{"compound": "VRu2Ga", "space_group": "No. 131", "method": "MACE-MPA-0 (machine-learned potential)", "V/N [Å³ per atom]": 14}
{"compound": "Zr3TiN4", "space_group": "No. 65", "system": "neutral nitrogen monovacancy (V_N) (next to 1 Ti and 5 Zr), 32-atom cell", "method": "r2SCAN+SOC", "average DOS within approximately ±0.4 eV of the Fermi level [states/eV per atom]": 0.368}
{"compound": "D019 WIr3", "system": "substitutional germanium impurity at the tungsten site (Ge_W), 1 in 6", "method": "r2SCAN", "substitution energy [eV]": 1.2}
{"compound": "Zr8In2C3N3", "space_group": "No. 164", "system": "neutral carbon monovacancy (V_C) (site 2 of 2), 48-atom cell", "method": "HSE06", "average DOS within approximately ±0.4 eV of the Fermi level [states/eV per atom]": 0.262}
{"compound": "SrGaTaO5", "space_group": "C2/c", "method": "MS1", "median energy of optical transitions [eV]": 8.749}
{"compound": "MnCoSb", "space_group": "No. 225", "system": "substitutional bismuth impurity at the antimony site (Bi_Sb) (site 1 of 2), 1 in 8", "method": "PBEsol+DMFT", "largest persistent d-electron local moment in the paramagnet [Bohr magnetons]": 3.764, "largest equal-time local magnetic moment of any d shell [Bohr magnetons]": 3.868}
{"compound": "CoSe", "space_group": "R-3m", "system": "sheet, 4 layers", "method": "r2SCAN+rVV10", "theoretical bandgap [eV]": 0.0}
{"compound": "Mg15Si", "space_group": "P-6m2", "system": "neutral Si interstitial, 48-atom cell", "method": "LDA", "average DOS within approximately ±0.4 eV of the Fermi level [states/eV per atom]": 0.401}
{"compound": "Ba2As3P3", "space_group": "No. 8", "method": "HSE06", "calculated density [g/cm³]": 4.647, "average nearest-neighbor distance [Å]": 2.545, "a-axis lattice constant [Å]": 11.88, "b-axis length [Å]": 7.889, "length of lattice vector c [Å]": 4.904, "lattice parameter β (conventional cell) [degrees]": 113.0}
{"compound": "Ti2Pd3", "space_group": "No. 63", "system": "(010) slab, 9.4 Å film", "method": "PBEsol", "average nearest-neighbor distance [Å]": 2.586, "film thickness measured between the outermost atomic centers [Å]": 7.054, "separation of the closest pair of atoms [Å]": 2.556}
{"compound": "Na2TiO3", "space_group": "No. 15", "system": "(001) slab, 5.0 Å film", "method": "HSE12s", "EA [eV]": 1.0}
{"compound": "AgNCO", "space_group": "No. 63", "method": "DD-r2SCANH", "theoretical widest DOS gap near the Fermi level E_F [eV]": 4.232, "theoretical E_gap (HOMO-LUMO) [eV]": 4.232, "experiment": "optical gap 4.0 eV (optical)"}
{"compound": "Co2Ni", "space_group": "No. 141", "system": "(101) slab, 10.3 Å film", "method": "EV93", "work function φ [eV]": 4.0}
{"compound": "Ga6PSb5", "space_group": "C2", "method": "LDA", "remark": "doubtful: it includes the strain energy of another functional's geometry", "formation enthalpy [eV per atom]": -0.2}
{"compound": "TiCuAl5", "space_group": "No. 160", "system": "neutral oxygen at an interstitial site (O_i), 28-atom cell", "method": "HSE06", "average DOS within approximately ±0.4 eV of the Fermi level [states/eV per atom]": 0.437}
{"compound": "MnPdNi3", "space_group": "No. 8", "method": "PBEsol", "V/N [Å³ per atom]": 11}